First-principles data

[EAM (force field)] MoAg [Pmma]: volume per atom = 17.4 Å^3/atom
[BEEF-vdW] SnNbZr2S8 [#10]: volume per atom = 24.1 Å^3/atom
[r2SCAN] W2Ag [Fmmm]: volume per atom = 16.4 Å^3/atom
[PET-MAD-S 1.6+D3(BJ) (machine-learned potential)] Po3Bi2 [#166]: volume per atom = 35.9 Å^3/atom
[r2SCAN+rVV10] C4H8N10O8 [#2], (010) in-plane biaxial strain of -1.6%: volume per atom = 9.1 Å^3/atom [measured: unstrained C4H8N10O8 (P-1): volume = 9.79 Å³/atom (296 K, diffraction)]
[PBEsol] Al4Cu3Pt [#123]: volume per atom = 13.3 Å^3/atom
[PET-MAD-S 1.6 (machine-learned potential)] Ti3HfSi2Ge2 [#6], uniaxial strain ∥ [001]: +0.5%: volume per atom = 16.0 Å^3/atom
[PET-MAD-S 1.6 (machine-learned potential)] BiCu2Ba2As [#187], ordered, space group P-6m2, 50% unlike pairs: volume per atom = 27.9 Å^3/atom
[PET-OMAD-S (machine-learned potential)] Pb4Cd2TeSSe4 [C2], +0.8% biaxial strain in the (100) plane: volume per atom = 26.9 Å^3/atom
[PET-OMAD-S (machine-learned potential)] Pd2CoTi2Si4 [#164], uniaxial strain ∥ [11-20]: +0.8%: volume per atom = 15.3 Å^3/atom
[r2SCAN] TiSnSe4 [#112]: volume per atom = 30.1 Å^3/atom
[GFN1-xTB (tight binding)] Al4InP4As [#44]: volume per atom = 22.5 Å^3/atom
[EAM (force field)] AgCu8 [I4/mmm]: volume per atom = 12.6 Å^3/atom
[PBEsol] MnAu2Ga [Fm-3m]: volume per atom = 15.8 Å^3/atom
[r2SCAN] Li5HCl4 [#139], uniaxial strain ∥ [110]: +1%: volume per atom = 15.4 Å^3/atom
[N12] ZnCd3S3Te [#156], uniaxial strain ∥ [11-20]: +1%: volume per atom = 25.6 Å^3/atom
[HISS] GaAlZn8 [#12]: volume per atom = 15.3 Å^3/atom
[rMS-RPBEl] Al5FeHf [#123], (110) in-plane biaxial strain of -1.2%: volume per atom = 15.9 Å^3/atom
[r2SCAN+rVV10] Ti3C [#62]: volume per atom = 13.3 Å^3/atom
[HSE06+D3] C6Cl4O2 [#14], (001) in-plane biaxial strain of -0.75%: volume per atom = 17.6 Å^3/atom [measured: unstrained C6Cl4O2 (P21/c): volume = 16.71 Å³/atom (123 K, diffraction)]
[r2SCAN] Au2Nb [#227]: volume per atom = 18.1 Å^3/atom [measured: Au2Nb (P6/mmm): volume = 16.89 Å³/atom (diffraction)]
[PBEsol] CoSr2N2O8 [#12], under 8 GPa pressure: volume per atom = 11.6 Å^3/atom
[AM05] fcc zirconium: volume per atom = 22.3 Å^3/atom [measured: Zr (Im-3m): volume = 23.72 Å³/atom (diffraction)]
[r2SCAN] MoNb2O8 [#35]: volume per atom = 14.0 Å^3/atom
[HSE06] Cu3Pt4 [#139]: volume per atom = 13.8 Å^3/atom
[PBEsol] Ca2Sr2SiGe [#74], (001) in-plane biaxial strain of +1.5%: volume per atom = 31.0 Å^3/atom
[r2SCAN] PdPb [Cmcm]: volume per atom = 22.1 Å^3/atom
[PET-OMAD-S+D3(BJ) (machine-learned potential)] In2CuAuSe2Te2 [#5]: volume per atom = 27.3 Å^3/atom
[r2SCAN] Ni2Mg [#62]: volume per atom = 12.3 Å^3/atom [measured: Ni2Mg (P63/mmc): volume = 13.29 Å³/atom (diffraction)]
[LDA] lead sulphide (PbS) [#139]: volume per atom = 24.9 Å^3/atom [measured: PbS (Fm-3m): volume = 25.98 Å³/atom (200 K, diffraction)]
[PBEsol] zinc-blende gallium(III) nitride [#216], uniaxial strain ∥ [110]: -2.4%: volume per atom = 11.2 Å^3/atom [measured: unstrained GaN (P63mc): volume = 11.52 Å³/atom (diffraction)]
[r2SCAN] PbTlGeO3F [#187]: volume per atom = 19.8 Å^3/atom